r2SCAN+rVV10 with independent particles and HSE06's gap, at long wavelengths gives hexagonal sodium beryllium arsenide NaBeAs [P63/mmc] a zero-frequency birefringence at the independent-particle level of 0.292 and an index of refraction n(λ → ∞) at the independent-particle level of 2.68. DD-r2SCANH with spin-orbit coupling predicts that tetragonal copper titanium telluride Cu4TiTe4 [I-42m] has an offset of the lowest direct gap above the band gap computed with DD-r²SCANH of 0.24 eV. r2SCAN+rVV10 with independent particles and HSE06's gap, at long wavelengths predicts that InAlSb2 [P-4m2] (gap: HSE06, wavelength: 589, thickness: 500) has an index of refraction n(λ → ∞) at the independent-particle level of 3.39 and a zero-frequency birefringence at the independent-particle level of 0.007. r2SCAN+rVV10 gives orthorhombic Ge1 La1 Sb1 [Cmcm] a formation enthalpy of -0.95 eV/atom. In experiments on BeCl2 (Ibam), the formation enthalpy is -490.8 kJ/mol, or -1.696 eV/atom (orthorhombic, 298 K). DFT-r2SCAN predicts that α-BeCl2 [Ibam] has a formation enthalpy of -1.64 eV/atom. DFT-r2SCAN predicts that orthorhombic rhodium silicide Rh2Si [Pnma] has a theoretical energy gap of 0.00 eV. DFT-r2SCAN predicts that monoclinic Na-Au-In-Al compound Na2Au8InAl7 [C2] has an atomic volume of 21.1 Å^3/atom. r2SCAN+rVV10 with independent particles and HSE06's gap, where absorption reaches 1 per μm predicts that orthorhombic Br1 Cl1 F2 K2 [Cmcm] (gap: HSE06, wavelength: 532, thickness: 500) (remark: by direct transitions alone, 0.15 eV above the indirect gap) has a photon energy at which the absorption coefficient reaches 1 μm⁻¹ of 4.70 eV. Experimentally, TiSi (Pnma) has a density of 4.34 g/cm³ (FeB type). DFT-r2SCAN gives FeB-type TiSi [Pnma] a crystallographic density Dx of 4.28 g cm⁻³, a decomposition energy (negative if stable) of -45 meV/atom, a cohesive energy per atom of 5.47 eV/atom and a N(EF) of 0.24 per eV per atom. r2SCAN+rVV10 gives rhombohedral Cl1 In2 N1 O1 [R-3m] (remark: or more) a maximum eigenvalue of the hole effective-mass tensor of 50 m_0. DFT-r2SCAN gives monoclinic Hg1 S4 Sb2 [C2/m] an ε_inf of 9.22. DFT-HSE06 predicts that monoclinic tungsten sulfide WS4 [C2] has a theoretical minimum direct energy gap of 1.88 eV. DFT-PBEsol predicts that cubic Tc-Ru-Al compound TcRuAl2 [Fm-3m] has a formation enthalpy of -0.40 eV/atom. r2SCAN+rVV10, for one domain at 0 K gives monoclinic Al1 I3 Li2 Te1 [Cm] an absolute c-axis piezoelectric strain coefficient d33 of 1.2 pC/N. DFT-r2SCAN gives monoclinic F3 Ge1 Rb1 [P21/m] a static εr of 5.2. DFT-r2SCAN predicts that PtIrO4 [Cmmm] (remark: the magnetic order is undecided) has a largest site-resolved magnetic moment of 0.38 μ_B, a net magnetization of 0.00 T, an absolute spin polarisation at the Fermi level of 0.0 % and a lowest energy among non-FM spin configurations, referenced to FM of -3 meV per magnetic atom. r2SCAN+rVV10 gives monoclinic Ag1 Cl4 O1 Ta1 [C2/m] (remark: without LO-TO splitting) a highest-frequency Γ mode without LO–TO splitting of 468 1/cm. r2SCAN+U predicts that BaNiF5 [C2/m] has a formation enthalpy of -2.94 eV/atom. DFT-r2SCAN gives hexagonal Ac-Pt-Sn compound AcPtSn [P-62m] a formation enthalpy of -1.08 eV/atom. DFT-r2SCAN gives ScHfIr2 [Fm-3m] a crystallographic density Dx of 14.79 g cm⁻³, a decomposition energy (negative if stable) of 43 meV/atom, a cohesive energy per atom of 7.20 eV/atom and a N(EF) of 0.78 per eV per atom. vdW-DF-cx gives monoclinic K1 S2 Sb1 [C2/c] a formation enthalpy of -0.78 eV/atom. DFT-PBEsol predicts that YThP2 [P4/mmm] has a 300 K nanowire resistivity for a square cross section 8 nm on a side of 26.5 μΩ cm. Experimentally, AgZn (Pm-3m) has a volume of 15.72 Å³/atom (diffraction). DFT-r2SCAN predicts that AgZn [Pnma] has an atomic volume of 15.6 Å^3/atom. r2SCAN+rVV10 predicts that cubic cesium silver aluminum iodide Cs2AgAlI6 [Fm-3m] has a crystallographic density Dx of 5.03 g cm⁻³, a decomposition energy (negative if stable) of 70 meV/atom and a cohesive energy per atom of 2.78 eV/atom. Experimentally, Cl2 Hg3 Se2 (I213) has a band gap of 3.2 eV (diffuse reflectance). DFT-HSE06 predicts that cubic Cl2 Hg3 Se2 [I213] has a theoretical minimum direct energy gap of 2.94 eV. r2SCAN+rVV10 gives K2(HTeO3)2·H2O [P21] (no spin) a formation enthalpy of -1.30 eV/atom. DFT-r2SCAN predicts that rhombohedral lithium magnesium sulfide Li4MgS3 [R-3m] has an atomic volume of 15.8 Å^3/atom. DFT-r2SCAN predicts that hexagonal yttrium nitride YN6 [P63/m] has a formation enthalpy of -0.20 eV/atom. DFT-r2SCAN gives tetragonal Sc-Mg-Al compound ScMg2Al [P4/mmm] a theoretical energy gap of 0.00 eV. DFT-HSE06 predicts that orthorhombic Be1 C1 N2 [Cmc21] has a theoretical minimum direct energy gap of 3.51 eV, a crystallographic density Dx of 2.71 g cm⁻³ and a decomposition energy (negative if stable) of -53 meV/atom. DFT-r2SCAN gives orthorhombic Zr-Ta-Tc-Os compound ZrTa2Tc2Os [Cmmm] a theoretical energy gap of 0.00 eV. DFT-r2SCAN gives cubic Ca-Hg-Ga compound Ca2HgGa [Fm-3m] a formation enthalpy of -0.54 eV/atom.